Al₂CoIr₂FeMn₂ (space group P4̄m2, #115) was studied in PBEsol+DMFT, where its calculated VBM–CBM gap equals 0.00 eV.
Within PBEsol, ZrSeTe (space group I212121) (+0.5% uniaxial strain along [010]) is found to have a median photon energy hν for optical transitions of 3.209 eV, a strain energy of 0.043 meV atom⁻¹ and an applied uniaxial stress (σ > 0 for tension) of 0.077 GPa.
SiZr₃SnO₁₀ (space group R3m, #160) was studied in r2SCAN, where its crystal density equals 6.190 g cm⁻³, its average nearest-neighbor distance ⟨d_NN⟩ equals 2.067 Å, its a equals 3.594 Å, its unit-cell edge length c equals 41.76 Å and its Si-site bond length averaged over the 8 nearest neighbours equals 2.027 Å.
Within MACE-MPA-0 (machine-learned potential), CuNi₂NbTi (space group Ama2, #40) is found to have an average volume per atom of 14.0 Å^3/atom.
C₁₀H₈I₂N₂Pt (space group C2/c, #15) (at 0.5 GPa) was studied in r2SCAN+D3(BJ)-ATM, where its average volume per atom equals 12.5 Å^3/atom. Measurements on C10H8I2N2Pt (C2/c) at ambient pressure find a volume of 13.24 Å³/atom (295 K, diffraction).
Within WC, ZrLi₄S₄ (space group I4̄2m, #121) is found to have a c13 of 16.53 GPa, a c33 of 24.63 GPa, a c44 of 9.04 GPa, a Poisson's ratio from the Hill-averaged bulk and shear moduli of 0.288, a polycrystalline longitudinal sound velocity of 4.368 km s⁻¹ and a transverse wave speed c_T in a polycrystalline solid of 2.385 km s⁻¹.
ZrLa₂MgO₆ (space group R3̄, #148) (+1% biaxial strain in the (0001) plane) was studied in HSE06, where its calculated minimum direct band gap equals 5.985 eV, its median photon energy hν for optical transitions equals 10.19 eV, its strain energy equals 2.675 meV atom⁻¹ and its ⟨σ_∥⟩ (tension positive) equals 3.542 GPa.
Within PBEsol+DMFT, alpha-AuTi (-0.8% uniaxial strain along [001]) is found to have a calculated VBM–CBM gap of 0.00 eV.
Within r2SCAN+rVV10, C₁₂H₂₈NiP₂Se₄ (space group P2₁/c, #14) (at 3 GPa) is found to have an a of 8.810 Å, a length of lattice vector b of 9.983 Å, a unit-cell edge length c of 12.19 Å, a crystal density of 2.410 g cm⁻³, an average nearest-neighbor distance ⟨d_NN⟩ of 1.239 Å and a shortest P nearest-neighbour distance of 1.806 Å. In the lab, C12H28NiP2Se4 (P21/c) shows a = 9.287 Å (single crystal, 100 K, single-crystal X-ray diffraction, on the paper's own axes).
Within PBEsol, Mo5Al2 (space group R-3m) (on the lattice of Fe5Al2) is found to have an average nearest-neighbor distance ⟨d_NN⟩ of 2.436 Å and a mean radius of the first coordination shell around the molybdenum site of 2.587 Å.
UK₂Br₆ (space group Fm3̄m, #225) was studied in HSE06 (remark: doubtful), where its DOS within ~0.2 eV of E_F equals 0.918 states/eV per atom and its spin polarization around the Fermi energy equals 100 %.
Within r2SCAN+D3(BJ), AgCuC₈P₆ (space group Cm, #8) (remark: doubtful) is found to have a length of lattice vector b of 8.080 Å.
SeO₃ (space group Cmcm, #63) (at 1 GPa) was studied in HSE06+D3, where its average volume per atom equals 18.6 Å^3/atom. When SeO3 (P-421c) at ambient pressure is measured, the volume is 15.32 Å³/atom (diffraction).
C₄H₈N₁₀O₈ (space group P1̄, #2) (at 2 GPa) was studied in rVV10, where its average volume per atom equals 8.9 Å^3/atom. In the lab, C4H8N10O8 (P-1) at ambient pressure shows a volume of 9.79 Å³/atom (296 K, diffraction).
SnCs₂Cl₅Br (space group I4mm, #107) was studied in HSE06, where its calculated VBM–CBM gap equals 3.76 eV.
Ta₄Zr₂TiHfGe₄ (space group P4mm, #99) was studied in optB88-vdW, where its DOS within ~0.4 eV of E_F equals 0.546 states/eV per atom.
BiY₄Te₃ (space group Pmmm, #47) was studied in r2SCAN, where its crystal density equals 6.583 g cm⁻³ and its average nearest-neighbor distance ⟨d_NN⟩ equals 3.100 Å.
Within HSE06+D3, InAlS₃ (space group R3m, #160) (on the lattice of AlInSe3) (remark: doubtful: two programs disagree under rev-vdW-DF2) is found to have a calculated VBM–CBM gap of 2.38 eV.
SnAg₂BeSe₄ (space group I4̄2m, #121) was studied in r2SCAN, where its heat of formation equals -0.41 eV per atom.
Ga₃AlS₄Br₄ (space group Cm, #8) (on the lattice of AlGa3S4I4) was studied in EV93, where its average electron effective mass equals 0.54 mₑ.
Within r2SCAN, Ruddlesden-Popper Sr2TiO4 (space group I4/mmm) (remark: doubtful) is found to have an average electron effective mass of 0.65 mₑ.
Within r2SCAN, Al₄CuNi (space group C2/m, #12) is found to have a DOS within ~0.2 eV of E_F of 0.392 states/eV per atom.
tetradymite-type Sb2SeTe2 (space group R-3m) (-2% biaxial strain in the (11-20) plane) was studied in SCAN+rVV10, where its average volume per atom equals 29.8 Å^3/atom. Experiment gives unstrained Sb2SeTe2 (R-3m) a volume of 30.32 Å³/atom (302 K, diffraction).
W₂Hf (space group P6₃/mmc, #194) was studied in r2SCAN, where its calculated VBM–CBM gap equals 0.00 eV.
Within r2SCAN-L, WBaSe₃ (space group Pm3̄m, #221) is found to have a heat of formation of -0.86 eV per atom.
SbInO3 (space group Pnma) (+3.6% shear strain between [010] and [001]) was studied in GW (G₀W₀@r2SCAN), where its calculated minimum direct band gap equals 3.050 eV.
CsCrTe2 (space group R3m) was studied in PBEsol, where its average electron effective mass equals 0.33 mₑ.
Within LDA, La3Tl (space group Pm-3m) is found to have a heat of formation of -0.31 eV per atom.
Within rVV10, Cu₃Pt (space group Pm3̄m, #221) (-1.5% uniaxial strain along [110]) (remark: doubtful) is found to have a ⟨v_F⟩ of 5.078 10⁵ m/s.
V3NP (space group I4/mcm) was studied in MACE-MPA-0 (machine-learned potential) (remark: doubtful: the cell is unstable against strain in DFT), where its c11 equals 365.1 GPa, its c12 equals 188.1 GPa, its c13 equals 189.7 GPa, its c33 equals 448.0 GPa and its c44 equals -18.07 GPa.
Within PBEsol, Hf6CrSn2 (space group P-62m) is found to have a reflectance (589 nm) of 51.42 %, a refractive index at 589 nm of 3.371, a refractive index at 193 nm of 1.814 and an extinction coefficient at 193 nm of 2.209.
Within r2SCAN+rVV10, NbMn2S6 (space group C2/m) (remark: without LO-TO splitting) is found to have a highest-frequency Γ mode without LO–TO splitting of 393 cm^-1.